DFT results

r2SCAN run on LuNiB4 (lutetium nickel boride) (Pbam) finished: volume = 9.2 Å³/atom
r2SCAN run on Y4N2Se2S (C2/m) finished: volume = 22.3 Å³/atom
r2SCAN run on intermetallic CoIrGa2 (P4/mmm) finished: volume = 13.1 Å³/atom
r2SCAN+rVV10 run on Ba3Pt2Sb4 (barium platinum antimonide) (C2/m) finished: volume = 31.1 Å³/atom
r2SCAN run on V4InAlC2 (vanadium indium aluminum carbide) (P-6m2) finished: volume = 12.6 Å³/atom
r2SCAN run on intermetallic Ca2Y2Pd3 (R-3m) finished: volume = 24.4 Å³/atom
r2SCAN run on intermetallic CaSc4Pd5 (P4/mmm) finished: volume = 18.6 Å³/atom
r2SCAN run on MgZrIr2 (Fm-3m) finished: volume = 16.3 Å³/atom
r2SCAN+rVV10 run on Zn2PdCl8 (C2/m) finished: volume = 24.0 Å³/atom
r2SCAN run on CsNbV2O8 (P21/m) finished: volume = 17.1 Å³/atom
r2SCAN run on intermetallic Ta6WRh (Pm-3) finished: volume = 17.3 Å³/atom
r2SCAN run on MgCrN2 (magnesium chromium nitride) (Pna21) finished: volume = 11.7 Å³/atom
r2SCAN run on WAlP (tungsten aluminum phosphide) (I4mm) finished: volume = 13.9 Å³/atom
r2SCAN run on VNi6Rh (Amm2) finished: volume = 11.2 Å³/atom
r2SCAN run on Li6CuF8 (I4/mmm) finished: volume = 9.0 Å³/atom
r2SCAN run on Ca3MgPa2N6 (C2/m) finished: volume = 14.7 Å³/atom
r2SCAN+U run on Zn(VO)2(PO4)2 (Fdd2) finished: volume = 10.5 Å³/atom
r2SCAN run on Li2SrZnF6 (lithium strontium zinc fluoride) (R3) finished: volume = 11.3 Å³/atom
r2SCAN+rVV10 run on LiInZrBr6 (lithium indium zirconium bromide) (P-31c) finished: volume = 31.5 Å³/atom
r2SCAN+U run on Ra2FeThO6 (radium iron thorium oxide) (Fm-3m) finished: volume = 15.7 Å³/atom
r2SCAN run on V4Cr3Ru2 (P-3m1) finished: volume = 13.2 Å³/atom
r2SCAN run on Mg3PdAg (Cmcm) finished: volume = 17.9 Å³/atom
r2SCAN+rVV10 run on C4H12CuN2O4 (P21/c) finished: volume = 8.0 Å³/atom [observed: volume 8.71 Å³/atom (295 K, diffraction)]
r2SCAN run on Sc2Rh5AlB2 (scandium rhodium aluminum boride) (P4/mbm) finished: volume = 13.1 Å³/atom